Computed values

formula & space group & system & method & remark & result & lab value \\
\hline
TaNbAu & Ima2 & - & DFT (r2SCAN) & - & V/N 18.3 Å³ per atom & - \\
(010) Mo6TaTi2 surface & C2/m & 19.8 Å film & rMS-RPBEl & doubtful: it includes the strain energy of another functional's geometry & surface energy per unit area 2.83 J/m2 & - \\
(001) MnAsSe surface & P21/c & 8.0 Å film & hybrid DFT (HSE06) & doubtful: it includes the strain energy of another functional's geometry & surface energy per unit area 0.15 J/m2 & - \\
Al2Cu2S3Te & C2 & - & CAM-B3LYP & - & theoretical max. energy gap near E_F 5.411 eV; theoretical energy separation between the highest filled and lowest empty states 5.411 eV & - \\
W3NbTa2 & Cmmm & - & MACE-MPA-0 (machine-learned potential) & - & V/N 17.1 Å³ per atom & - \\
(010) La6SbBi5 surface & C2/m & 13.9 Å film & hybrid DFT (HSE06) & - & WF 3.53 eV & - \\
Mg2Y2Pd8Sn3Pb & Cm & - & DFT (r2SCAN) & - & mean bond length at the Sn site for 14-fold coordination 3.057 Å; mean bond length at the Pb site for 14-fold coordination 3.121 Å & - \\
B4NP2As & Cm & - & DFT-PBEsol & - & bulk modulus 175 GPa & - \\
strontium zinc oxide (SrZnO2) & R-3m & N at the O position, 1 in 14 & EV93 & - & net spin magnetic moment per cell 0.999 μ_B; maximum local spin moment 0.532 μ_B & - \\
GaRh5Y6 & Immm & - & N12 & doubtful: it includes the strain energy of another functional's geometry & ΔE_f -0.74 eV per atom & - \\
(11-20) Zr2SbP surface & P63/mmc & 9.5 Å film & vdW-DF-cx & doubtful: it includes the strain energy of another functional's geometry & surface energy per unit area 1.89 J/m2 & - \\
CuZnRu2Sc8 & I4/mmm & - & SevenNet-0 (machine-learned potential) & - & V/N 20.1 Å³ per atom & - \\
ScOCl & Pmmn & sheet, 3 layers & HSE06+D3 & - & energy of cleavage 0.16 J/m2 & - \\
copper thiophosphate (Cu3PS4) & I-42m & As at the P position, 1 in 4 & GW (G₀W₀@r²SCAN) & - & theoretical max. energy gap near E_F 1.117 eV; theoretical energy separation between the highest filled and lowest empty states 1.117 eV & - \\
Al2Ga2InP5 & Cm & neutral P monovacancy (next to 1 Al, 2 Ga and 1 In), 30-atom cell & DFT (r2SCAN) & doubtful & net spin magnetic moment per cell 0.333 μ_B; maximum local spin moment 0.040 μ_B & - \\
(010) PtRuO4 surface & P21/c & 4.5 Å film & r²SCAN+SOC & - & WF 6.30 eV & - \\
In3PdSc4 & P4/mmm & - & PET-OMAD-S (machine-learned potential) & - & C44 53.85 GPa; Poisson's ratio (Voigt–Reuss–Hill average) 0.305 & - \\
Ga3InSe4Te2 & Cm & neutral interstitial In, 30-atom cell, from the pure elements & DFT (r2SCAN) & - & defect formation energy 1.73 eV & - \\
InGa3TeSe3 & P3m1 & neutral In-on-Te antisite, 32-atom cell, from the pure elements & r²SCAN+D3(BJ)-ATM & doubtful & defect formation energy 2.47 eV & - \\
NbTa3Se8 & R3m & - & rev-vdW-DF2 & - & V/N 22.0 Å³ per atom & - \\
CrRh3 & P63/mmc & - & mBEEF & doubtful: it includes the strain energy of another functional's geometry & ΔE_f -0.12 eV per atom & - \\
Ni3Pd4Co7 & P3m1 & - & DFT (r2SCAN) & - & DOS within ~0.4 eV of E_F 0.897 states/eV per atom; spin polarisation near the Fermi level -62.64 %; G_Hill 71.38 GPa; Hill-averaged Young's modulus 191.6 GPa; C11 334.6 GPa; C12 158.5 GPa & - \\
CuIn5Se8 & C2 & neutral In vacancy (site 2 of 4), 28-atom cell, from the pure elements & WC & doubtful: it includes the strain energy of another functional's geometry & defect formation energy 3.20 eV & - \\
Ti2PdGe2 & P4/mbm & - & DFT-PBEsol & - & V/N 15.4 Å³ per atom & - \\
Sn3Ge4 & C2/m & - & DFT (r2SCAN) & - & minimum interatomic distance excluding H atoms 2.472 Å & - \\
Ba2CoWO6 & Fm-3m & - & HSE03 & - & magnetization M 0.30 μB/atom & saturation moment per atom = 0.21 μB (in a saturating field, 1.6 K, pulsed-field magnetization) \\
MnFe2PtNi2 & P4mm & (110) surface, 5.6 Å film & DFT (r2SCAN) & not the ground state; doubtful & spin polarisation near the Fermi level -60.60 % & - \\
Al3GaIn3P7 & Imm2 & - & GW (G₀W₀@r²SCAN) & - & theoretical max. energy gap near E_F 2.056 eV; theoretical energy separation between the highest filled and lowest empty states 2.056 eV & - \\
(11-20) FeNi3 surface & R-3m & 3.7 Å film & PET-OMat-S (machine-learned potential) & - & surface energy per unit area 2.36 J/m2 & - \\
Zr5GaSn2 & I4/mcm & (100) surface, 11.1 Å film & DFT (r2SCAN) & - & WF 4.09 eV & - \\
(110) GaCoRhMn surface & F-43m & 4.1 Å film & DFT (r2SCAN) & doubtful & WF 4.28 eV & - \\
Sc7YN8 & Fm-3m & neutral N monovacancy (next to 5 Sc and 1 Y), 32-atom cell & DFT (r2SCAN) & - & theoretical max. energy gap near E_F 0.260 eV; theoretical energy separation between the highest filled and lowest empty states 0.000 eV & - \\